| compound | space group | system | method | remark | result | experiment |
|---|---|---|---|---|---|---|
| CoGe2F6 | P-1, triclinic | - | r2SCAN+rVV10 | doubtful: it includes the strain energy of another functional's geometry | ΔEf -2.2 eV atom⁻¹ | - |
| rock-salt HgSe | Fm-3m | - | DFT-PBEsol | - | theoretical band-gap energy 0.0 eV | HgSe (F-43m): band gap 0.0 eV (zero-gap material) |
| In4Ga3P5Sb2 | R3m, rhombohedral | - | PET-OMat-S (machine-learned potential) | without LO-TO splitting | highest-frequency Γ mode without LO–TO splitting 239 cm^-1 | - |
| γ-indium monoselenide | - | ε_biax = -1.2% in the (10-10) plane | rev-vdW-DF2 | doubtful: the gap is so narrow that the bands may be crossed or inverted | theoretical smallest direct gap 0.140 eV | unstrained InSe (rhombohedral, R3m): smallest direct gap 1.35 eV |
| C7H8N4S | P2_1, monoclinic | ε_biax = -2% in the (001) plane | r2SCAN+D3(BJ) | - | theoretical smallest direct gap 2.905 eV | - |
| FeCo5Ga2 | I4/mmm, tetragonal | +1% [100] uniaxial strain | SevenNet-0 (machine-learned potential) | - | strain energy 0.643 meV atom⁻¹; uniaxial stress σ (positive in tension) 1.761 GPa | - |
| HfSnS2Te2 | P-3m1, trigonal | ε_biax = -2% in the (0001) plane | rev-vdW-DF2 | doubtful | strain energy 7.530 meV atom⁻¹ | - |
| XeC2O4F2 | C2/m, monoclinic | under 0.5 GPa | PET-OMat-S+D3(BJ) (machine-learned potential) | without LO-TO splitting | highest-frequency Γ mode without LO–TO splitting 2356 cm^-1 | - |
| MgZnCo4S8 | F-43m, cubic | (111) biaxial strain, ε∥ = -3%, ε⊥ = 0 | DFT-HSE06 | - | theoretical smallest direct gap 2.393 eV; strain energy 26.67 meV atom⁻¹; mean in-plane stress (negative in compression) -9.190 GPa | - |
| Li2AlGaSe4 | I-4 | - | DFT-HSE06 | - | ΔEf -1.1 eV atom⁻¹ | - |
| SrTaO3 | I4/mcm, tetragonal | +1.5% [110] uniaxial strain | DFT-PBEsol | - | atomic volume 13 Å3/atom | - |
| CsCoO2 | Fd-3m, cubic | - | DFT-r2SCAN | - | D(E) averaged from about 0.2 eV below to about 0.2 eV above EF 0.262 states/eV per atom; spin polarization P close to the Fermi level -98.41 %; largest on-site spin moment 2.908 μ_B | CsCoO2 (Cmce): ordered moment 2.628 μB (for Co, 300 K, neutron powder diffraction) |